## ordered CdSe0.75Te0.25 [Cm], [010], [100] shear strain component = +3.38%
DFT-PBEsol results
remark: doubtful: the gap is so narrow that the bands may be inverted
hole effective mass (harmonic mean over directions): 0.096 m₀

## ordered Hf0.25Zr0.75O2 [P-4m2]
DFT-r2SCAN results
atomic volume: 11.2 Å3/atom

## Li2CdSnS4 [Pmn21]
DFT-PBE results
computed bandgap energy: 1.92 eV
experimental value: band gap 3.26 eV (orthorhombic)

## ordered In1.5Al0.5O3 [R3], -0.75% axial strain in the [1-100] direction
SevenNet-0 (machine-learned potential) results
energy relative to the unstrained structure: 0.397 meV/atom
uniaxial normal stress (compression negative): -1.416 GPa

## AlGaSbAs [R3m]
MACE-MPA-0 (machine-learned potential) results
ΔEf: -0.28 eV/atom

## Al2YScO6 [P-3m1]
DFT-PBE results
remark: doubtful: it includes the strain energy of another functional's geometry
ΔEf: -3.21 eV/atom

## ordered TiSi0.5Ge0.5 [Pmmm]
MS2 results
remark: doubtful: it includes the strain energy of another functional's geometry
ΔEf: -0.49 eV/atom

## VTe2, sheet
DFT-PBEsol results
WF: 4.68 eV

## FeBiO2S [P4mm], +3% axial strain in the [110] direction
PET-OMat-S (machine-learned potential) results
atomic volume: 17.1 Å3/atom

## Sn4Cu3Au4Pd [C2/m]
DFT (LDA) results
ΔEf: -0.13 eV/atom

## Sr2MnO4 [I4/mmm], -2% uniaxial strain along [110]
DFT-PBEsol results
atomic volume: 12.4 Å3/atom
experimental value: unstrained Sr2MnO4 (I4/mmm): volume 12.80 Å³/atom (diffraction)

## Sn2ScKO6 [Amm2]
DFT (LDA) results
computed direct band gap: 2.250 eV

## TiPb9O11 [P4], under biaxial strain of -1.5% in the (001) plane
PET-OMat-S+D3(BJ) (machine-learned potential) results
energy relative to the unstrained structure: 2.251 meV/atom
average in-plane stress (σxx + σyy)/2 (tensile > 0): -1.484 GPa

## PbTe [P6_3/mmc]
DFT-PBEsol results
remark: doubtful: it includes the strain energy of another functional's geometry
ΔEf: -0.32 eV/atom
experimental value: PbTe (NaCl type (B1), Fm-3m): formation enthalpy -0.364 eV/atom (298 K)

## Ba2Na2H3F3 [P-4m2], at 6 GPa
mBJ results
average electron effective mass: 1.04 m₀

## ordered Ga0.5Al1.5O3 [R3]
DFT-PBE results
hole effective mass (harmonic mean over directions): 1.807 m₀